Simulation summary

Rb₂HgSnS₄ (#5) by HSE06 => calculated Eg 2.89 eV
Ba₂SrSeO₆ (#225) by r2SCAN+rVV10 => total magnetic moment per atom 0.00 μB per atom
TmCoO₃ (#62) by GW (G0W0 from r2SCAN) (remark: 4f levels left out) => calculated Eg 1.73 eV
Ba₅Hg (#12) by r2SCAN (remark: the magnetic order is undecided) => maximum local moment m_max 0.17 μB, Js 0.04 T, magnitude of the spin polarisation P at the Fermi energy 30 %
CdI2-type MgI2 (P-3m1) by r2SCAN+rVV10 => modulus of rigidity 11 GPa, Young's modulus E 26 GPa
Na₂La₂PtO₆ (#5) by HSE06 => calculated Eg 3.84 eV
zircon-type TaBO₄ by the RPA on formation and cohesion (on r2SCAN's orbitals) => cohesive energy in the random-phase approximation 6.81 eV per atom, formation energy E_f at the RPA level -2.90 eV per atom
MnCo₅Ga₂ (#139) by r2SCAN => relative mass increase Δm/m0 for the first S uptake step 6.6 %
BeIn₂Te₄ (#82) by HSE06 => calculated smallest direct gap 1.76 eV
LiCaAs (#62) by diffusion Monte Carlo on cohesion (with LDA's fixed nodes) => E_coh (DMC) 3.34 eV per atom
CeCr₂Si₂C (#123), non-spin-polarized by r2SCAN => formation energy -0.41 eV per atom
Be2GeSiN4 (I-4) by HSE06 => calculated smallest direct gap 4.83 eV
TiRe₂ (#139) by r2SCAN => volume per atom 14.9 Å^3/atom
HgTi₃N₂ (#194), (101̄0)-oriented surface by r2SCAN => work function 3.74 eV
MAB phase Mn₂AlB₂ (#65) by the RPA on the volume (on r2SCAN's orbitals) => volume in the random-phase approximation 9.59 Å^3/atom [observed: volume 9.35 Å³/atom (diffraction)]
Ti₆GaSb (#200) by phonons alone in PBEsol, at 300 K => electron mean free path at 300 K 1.1 nm
Lu2Fe3O7 (P63/mmc) by HSE06 => calculated smallest direct gap 0.54 eV
Sc₅S₇ (#2) by r2SCAN => volume per atom 20.6 Å^3/atom
CuInTeS (#24) by HSE06 => volume per atom 25.8 Å^3/atom
YScO₃ (#62) by r2SCAN => modulus of rigidity 89 GPa, Young's modulus E 230 GPa
half-Heusler LiMgSb by r2SCAN+rVV10 => bulk modulus B0 41 GPa
MgSiAsP (#9) by derived from r2SCAN and from AFQMC on cohesion (with the RPA's size correction) => atomization energy per unit volume calculated with AFQMC 0.166 eV/Å³
Sn₅S₆ (#12), (100)-oriented surface by r2SCAN => surface energy per unit area 0.13 J/m²
ThNi₂Al (#194), (101̄2)-oriented surface, non-spin-polarized by r2SCAN => work function 3.58 eV
Cs2SiO2(OH)2 (P-1) by r2SCAN => calculated Eg 4.64 eV
KClO₂ (#63) by HSE06 => calculated smallest direct gap 4.73 eV
Cd₂MnTe₃ (#119) by HSEsol => calculated Eg 2.08 eV
InAlO₃ (#194) by HSE06 => calculated smallest direct gap 4.39 eV
Cu₂ZnSnTe₂Se₂ (#5) by r2SCAN+rVV10, from the elastic constants => compressional wave speed in the polycrystal 3.97 km s⁻¹, polycrystalline transverse sound velocity 2.06 km s⁻¹, θD from the elastic constants Cij 231 K
Hf₃Se₄ (#65) by r2SCAN => total magnetic moment per atom 0.00 μB per atom
Fe₆AlGe (#123), double counting: fixed, bands: pbesol, kelvin: 600 by PBEsol+DMFT at 600 K with a fixed double counting, paramagnetic => DMFT spectral gap in the paramagnetic state 0.0 eV, maximum persistent local magnetic moment along one axis in the paramagnetic state (DMFT) 2.26 μB, maximum DMFT instantaneous local moment √⟨m_z²⟩ 2.57 μB
Ba₂V₃O₉ (#4) by r2SCAN => formation energy -2.96 eV per atom